Compound, Symmetry, System, measured, Functional, Remark, Result
Ba2SbTaO6, Fm-3m, -, -, SevenNet-l3i5 (machine-learned potential), -, volume per atom 15.9 Å3/atom
TaNb4N5, Amm2, -, -, r²SCAN, -, electronic density of states near the Fermi level (within about 0.2 eV) 0.073 states/eV per atom
FeNiO2, C2/m, uniaxial strain ε = -1% along [010], -, DFT-LDA, -, calculated bandgap energy 0.00 eV
CuCo2Ni, Pmm2, -, -, r²SCAN, doubtful: it includes the strain energy of another functional's geometry, E_f 0.08 eV per atom
K5SnAs3, P21/c, "(001) plane strained biaxially by +1%, remaining dimensions unchanged", -, mBJ, doubtful, direction-averaged hole mass m_h (harmonic mean) 1.207 m_0
La5YO9, R3, "+3.6% biaxial strain in the (0001) plane, other dimensions held", -, HSE06@PBE, -, calculated minimum vertical band gap 5.524 eV
TiSi2O6, C222, at 6 GPa, -, GGA-PBEsol, without LO-TO splitting, highest Γ-point phonon frequency 1212 cm^-1
BiSb3Se2Te4, R3m, -, -, HSE, -, calculated minimum vertical band gap 0.323 eV
Ti2NbN3, P-3m1, "(0001) plane strained biaxially by +2.4%, remaining dimensions unchanged", -, GGA-PBEsol, -, electronic density of states near the Fermi level (within about 0.2 eV) 0.461 states/eV per atom; ΔE vs. the undeformed cell 22.91 meV/atom; half-trace of the in-plane stress tensor (compression negative) 15.22 GPa
InNO4, P3221, -, -, GGA-PBE, doubtful, direction-averaged hole mass m_h (harmonic mean) 7.468 m_0
Si3C2, Cm, uniaxial strain ε = -1.6% along [010], -, GGA-PBE, -, distance from Si to its farthest first-shell neighbor 2.394 Å; average strain perpendicular to the loading direction 0.189 %
RuNi3Ge4, Pm, uniaxial strain ε = +1.2% along [001], -, GGA-PBEsol, -, distance from Ni to its farthest first-shell neighbor 2.870 Å; average strain perpendicular to the loading direction -0.387 %
SrBiSbO6, P312, -, -, r²SCAN, -, direction-averaged hole mass m_h (harmonic mean) 4.036 m_0
TiHf2O6, C222, sheared by +3.6% between the [100] and [010] axes, -, HSEsol, -, calculated bandgap energy 5.98 eV
AuFeOTe, Cmme, -0.75% (001) biaxial strain, -, GGA-PBE, -, distance from Te to its farthest first-shell neighbor 2.884 Å; strain along the (001) plane normal 0.323 %
W3NbS4Te4, Pm, -2.4% biaxial strain in the (010) plane, -, r²SCAN+D3(BJ), -, length of lattice vector a 5.984 Å; b lattice parameter 3.334 Å; unit-cell edge length c 13.04 Å; crystal density 8.188 g cm⁻³; mean NN distance 2.530 Å; shortest center-to-vertex distance in the Nb coordination polyhedron 2.412 Å
InAl2GaO6, R3, +3% biaxial strain in the (0001) plane, -, GGA-PBE, -, length of lattice vector a 5.221 Å; unit-cell edge length c 13.25 Å; crystal density 5.327 g cm⁻³; mean NN distance 1.960 Å; shortest center-to-vertex distance in the O coordination polyhedron 1.922 Å; distance from O to its farthest first-shell neighbor 2.129 Å
MgCdZn2O4, Amm2, -1.6% uniaxial strain along [010], -, PET-OMat-S (machine-learned potential), -, lowest optical phonon frequency at Γ (imaginary shown as negative) 50.29 cm^-1
MnFe3Ni3Co, Pmm2, at 6 GPa, -, WC, -, net magnetic moment μ 1.70 μB per atom
ZrNbF6, Fm-3m, -, -, r²SCAN+rVV10, -, calculated bandgap energy 0.00 eV
TiTaO4, Cmc21, -, -, GGA-PBEsol, -, net magnetic moment μ 0.17 μB per atom
CoCu3, Pmmm, -, -, EAM (force field), -, lowest optical phonon frequency at Γ (imaginary shown as negative) 113.0 cm^-1
TiWRh3Co3, P-4m2, -, -, r²SCAN, -, electronic density of states near the Fermi level (within about 0.2 eV) 0.631 states/eV per atom
Ni2PdIn3, Cmmm, +3% (001) biaxial strain, -, CHGNet 0.3.0 (machine-learned potential), -, volume per atom 19.2 Å3/atom
ordered ZnS0.75Se0.25, P3m1, -, -, Stillinger-Weber (force field), -, volume per atom 20.6 Å3/atom
NiAgCu2, P-3m1, -, -, EAM (force field), without LO-TO splitting, highest Γ-point phonon frequency 263 cm^-1
hexagonal close-packed Pd, -, "(10-10) plane strained biaxially by +2%, remaining dimensions unchanged", -, EAM (force field), without LO-TO splitting, highest Γ-point phonon frequency 178 cm^-1
WTiS3Se, P3m1, cell parameters taken from WSnS3Se, -, GGA-PBE, -, electronic density of states near the Fermi level (within about 0.2 eV) 0.372 states/eV per atom
AgCd, P-6m2, -, -, GGA-PBE, -, "elastic constant C13 56.47 GPa; elastic constant C33 128.4 GPa; elastic constant C44 27.91 GPa; Poisson's ratio (Hill) 0.362; longitudinal wave speed c_L in a polycrystal 3.263 km/s; speed of sound (shear waves, polycrystal) 1.516 km/s"
Ni, Fm-3m, -, a = 3.524 Å (cubic), GGA-PBEsol, -, mean NN distance 2.451 Å; length of lattice vector a 3.466 Å; average distance from the Ni site to its 12 nearest neighbors 2.451 Å
TiO2, Pnma, -, TiO2 (P42/mnm): volume 10.41 Å³/atom (diffraction), GGA-PBE, -, volume per atom 17.0 Å3/atom
Sc2InN3, P-3m1, +3% (0001) biaxial strain, -, HSEsol, -, calculated minimum vertical band gap 3.436 eV